Calculations on NbOI₂Cl in C2 with r2SCAN, of the electrons alone, at long wavelengths yield a birefringence Δn of 0.175 and an optical index n of 2.394.
Calculations on KBaBi in Pnma with a learned potential, at 300 K with vibrations, on a structure that the potential relaxed and DFT didn't yield a finite-temperature volume V at 300 K (MLIP, vibrations included) of 42.23 Å³/atom.
With r2SCAN+rVV10, we obtain for La₃BeCl₃ in Pm3̄m a decomposition energy (negative if stable) of 31 meV atom⁻¹ and a DOS at the Fermi level of 0.25 per eV per atom.
With r2SCAN+rVV10, we obtain for Y₂NiAs₂ in P6₃/mmc a crystal density of 6.28 g cm⁻³, a decomposition energy (negative if stable) of 34 meV atom⁻¹, a cohesive energy E_c of 5.37 eV atom⁻¹ and a DOS at the Fermi level of 0.24 per eV per atom.
With r²SCAN, we obtain for NiGa in P2₁3 a ΔE_f of -0.40 eV atom⁻¹. When NiGa (B2, Pm-3m) is measured, the formation enthalpy is -0.47 eV/atom.
With r²SCAN, we obtain for RbNaPdP₂ in Cmcm a crystal density of 3.84 g cm⁻³, a decomposition energy (negative if stable) of -20 meV atom⁻¹ and a cohesive energy E_c of 3.16 eV atom⁻¹.
With r²SCAN, we obtain for Ba₂Cu₂Ga in P3̄m1 a ΔE_f of -0.19 eV atom⁻¹.
With r2SCAN+rVV10, we obtain for caesium tetrachlorogallate (CsGaCl₄) in I4₁/a a total magnetic moment per atom of 0.00 μB/atom.
Calculations on Na₂Ga₂S₃ in C2/m with r²SCAN yield a crystal density of 3.14 g cm⁻³, a decomposition energy (negative if stable) of -39 meV atom⁻¹ and a cohesive energy E_c of 3.49 eV atom⁻¹.
Calculations on lithium scandium oxide (LiScO₂) in I4₁/amd with r²SCAN yield a volume per atom of 10.1 Å³/atom.
Calculations on NaCuTe in P-6m2 with a learned potential, at 300 K with vibrations, on a structure that the potential relaxed and DFT didn't yield a finite-temperature volume V at 300 K (MLIP, vibrations included) of 24.97 Å³/atom. In the lab, NaCuTe (P4/nmm) shows a volume of 22.73 Å³/atom (diffraction).
With r2SCAN+rVV10, we obtain for rhenium selenide sulfide (ReSeS) in F4̄3m a ΔE_f of -0.57 eV atom⁻¹.
With r2SCAN+rVV10, we obtain for thallium gallium selenide (TlGaSe₂) in I4/mcm a lowest zone-center optical phonon frequency of 19 cm^-1, a maximum zone-center phonon frequency with LO-TO splitting of 276 cm^-1 and an average polar-mode frequency ⟨ω⟩ of 27 cm^-1.
With r2SCAN+rVV10, we obtain for BaHgI₂ in Fm3̄m a wavenumber of the softest optical phonon of 44 cm^-1 and a phonon ω_max of 112 cm^-1.
Calculations on AlGe₂Se in P3̄m1 with r²SCAN (remark: or more) yield a maximum eigenvalue of the hole effective-mass tensor of 50 mₑ.
Calculations on Li₅Ca₄MgAs₅ in R3m with r2SCAN+rVV10 (remark: without LO-TO splitting) yield a maximum zone-center phonon frequency (no LO-TO splitting) of 450 cm^-1.